Computed values

[PET-MAD-S 1.6+D3(BJ) (machine-learned potential)] AuScCl4 (space group C2/m, monoclinic): wavenumber of the lowest-lying optical phonon at the Brillouin zone centre (negative if imaginary) = -113.0 cm⁻¹
[DFT (LDA)] YAlN2 (space group P-6m2, hexagonal) (remark: doubtful): hole conductivity effective mass (directional harmonic mean) = 0.254 m_0
[DFT-PBEsol] Ti8Mo4CN3 (space group P-3m1, trigonal): wavenumber of the lowest-lying optical phonon at the Brillouin zone centre (negative if imaginary) = -76.85 cm⁻¹
[DFT (LDA)] ordered GaP0.25As0.375Sb0.375 (space group P3m1, trigonal): E_form = -0.21 eV per atom
[DFT (LDA)] InAlO3 (space group R3c, rhombohedral), +2% biaxial strain in the (0001) plane: total energy per atom referenced to zero strain = 11.80 meV per atom, mean in-plane normal stress in the tension-positive convention = 9.187 GPa
[DFT (r2SCAN)] HfSi3O8 (space group P-4m2, tetragonal): volumetric mass density = 2.747 g/cc, mean nearest-neighbor separation = 1.636 Å, length of lattice vector a = 5.455 Å, c = 7.938 Å, average distance from the Hf site to its 4 nearest neighbors = 1.915 Å
[PBE+D3(BJ)] ordered W0.5Mo0.5SSe (space group P3m1, trigonal): mean atomic volume = 18.5 A^3/atom
[PET-OMat-S (machine-learned potential)] antifluorite disodium telluride: compression modulus = 20 GPa
[PET-OMAD-S (machine-learned potential)] LiNbO3-type lithium metatantalate, +1.2% biaxial strain in the (11-20) plane: mean atomic volume = 10.7 A^3/atom [experiment: unstrained LiTaO3 (R3c): volume = 10.57 Å³/atom (293 K, diffraction)]
[PET-MAD-S 1.6 (machine-learned potential)] GaAlSb2 (space group P3m1): elastic stiffness coefficient c44 = 23.71 GPa, Poisson's ratio (Hill) = 0.258, empirical-model Hv = 4.417 GPa, longitudinal acoustic velocity (polycrystalline average) = 4.306 km/s, aggregate shear-wave velocity V_S = 2.461 km/s, Θ_D (elastic) = 264.2 K [experiment: Al0.5Ga0.5Sb (alloy, F-43m): Knoop hardness = 335 kgf/mm² (polycrystal)]
[DFT-PBEsol] BaSrZr2O6 (space group Pmm2), +3% uniaxial strain along [001]: length of lattice vector a = 4.121 Å, lattice parameter b = 8.238 Å, c = 4.298 Å, volumetric mass density = 5.729 g/cc, mean nearest-neighbor separation = 2.184 Å, shortest bond length from O to its first coordination sphere = 2.024 Å
[DFT (r2SCAN)] CaMg2Sb2 (space group P-3m1, trigonal), on the lattice of CaMg2Bi2: average electron effective mass = 0.31 m_0
[PET-OMat-S (machine-learned potential)] barium silicide (space group P4132, cubic), on the lattice of SrSi2 (remark: without LO-TO splitting): top zone-centre optical mode = 391 cm⁻¹ [experiment: BaSi2 (orthorhombic, Pnma): highest zone-centre phonon = 486 cm⁻¹ (film, Raman microscopy)]
[DFT (r2SCAN)] CaMnBi2 (space group P4/nmm, tetragonal), -3% biaxial strain in the (110) plane: calculated VBM–CBM gap = 0.00 eV [experiment: unstrained CaMnBi2 (P4/nmm): band gap = 0 eV (a metal, no gap)]
[PBE+D3(BJ)] alpha-vanadia (space group Pmmn, orthorhombic): mean atomic volume = 12.9 A^3/atom [experiment: volume = 12.91 Å³/atom (diffraction)]
[DFT-PBE] Sr2Mg3As2O2 (space group I4/mmm, tetragonal): calculated VBM–CBM gap = 1.28 eV